Simulation summary

Q: What does GGA-PBE give for LuYSi2O7 in C2, #5 ((001)-plane biaxial strain: +1.6%, cell clamped out of plane) (remark: doubtful)?
A: The hole effective mass mh* harmonically averaged over directions is 2.551 m_0.

Task: estimate the GGA-PBEsol result for cubic aluminum antimonide.
Answer: static dielectric constant κ 13.2
Measurements on it find a static permittivity of 12.04.

Task: estimate the PET-OMAD-S (machine-learned potential) result for CdSnS2 in P4/mmm, #123.
Answer: volume 21.5 Å³ per atom

Task: estimate the MS2 result for CuPt-ordered InAlP2 in R3m (at 1 GPa).
Answer: calculated lowest direct band-gap energy E_dir 2.218 eV
When Al0.5In0.5P (alloy, F-43m) is measured, the smallest direct gap is 2.61 eV (film, 6e+17 carriers per cm³, p-type cladding layer in laser structure, photoreflectance).

Task: estimate the GGA-PBE result for Ti2CaSrO6 in I-42m, #121 (-3% biaxial strain parallel to (001)).
Answer: hole effective mass mh* harmonically averaged over directions 0.959 m_0, strain energy per atom 21.72 meV/atom and average in-plane stress (σxx + σyy)/2 (tensile > 0) -9.736 GPa

Q: What does LDA give for AlScBN3 in P3m1, #156 (remark: doubtful)?
A: The electron effective mass m* is 2.26 m_0.

Q: What does GGA-PBE give for AlB3N4 in R3m (at 3 GPa)?
A: The a-axis length is 2.702 Å, the c-axis length is 26.65 Å, the density is 3.413 g/cm3 and the ⟨dNN⟩ is 1.579 Å.

Task: estimate the HSEsol result for wurtzite aluminum nitride (pressurized to 9 GPa).
Answer: calculated lowest direct band-gap energy E_dir 5.728 eV
When AlN (wurtzite, P63mc) at ambient pressure is measured, the band gap is 6.3 eV (298 K).

Task: estimate the r²SCAN result for GeSi5C6 in P3m1.
Answer: calculated band gap 2.11 eV

Task: estimate the GGA-PBEsol result for rocksalt thallium bromide (uniaxial strain ε = +2.4% along [001]).
Answer: calculated lowest direct band-gap energy E_dir 1.900 eV
In experiments on unstrained TlBr (Pm-3m), the smallest direct gap is 3.02 eV.

Task: estimate the MEAM (force field) result for CuCo2 in I4/mcm, #140 (pressurized to 3 GPa).
Answer: volume 12.3 Å³ per atom

Task: estimate the HSE06@PBE result for Zr3Hf2S7Se3 in P3m1, #156 (+3% biaxial strain parallel to (0001)).
Answer: calculated lowest direct band-gap energy E_dir 2.101 eV

Task: estimate the MACE-MPA-0 (machine-learned potential) result for NbHfGe2O8 in P-4m2, #115 (pressurized to 4.5 GPa).
Answer: volume 10.4 Å³ per atom

Task: estimate the PET-OMAD-S (machine-learned potential) result for Al2BAs3 in P3m1, #156.
Answer: volume 19.8 Å³ per atom

Task: estimate the PBE+D3(BJ) result for ZrHfSe4 in P-3m1, #164.
Answer: lowest zone-center optical phonon frequency (negative if imaginary) 26.56 cm-1

Task: estimate the PET-MAD-S 1.6 (machine-learned potential) result for MoNaS3 in Pm-3m, #221.
Answer: aggregate compressional wave velocity VP 5.992 km s⁻¹, transverse sound velocity vt of the polycrystalline aggregate 2.472 km s⁻¹ and elastic Debye temperature θD 300.3 K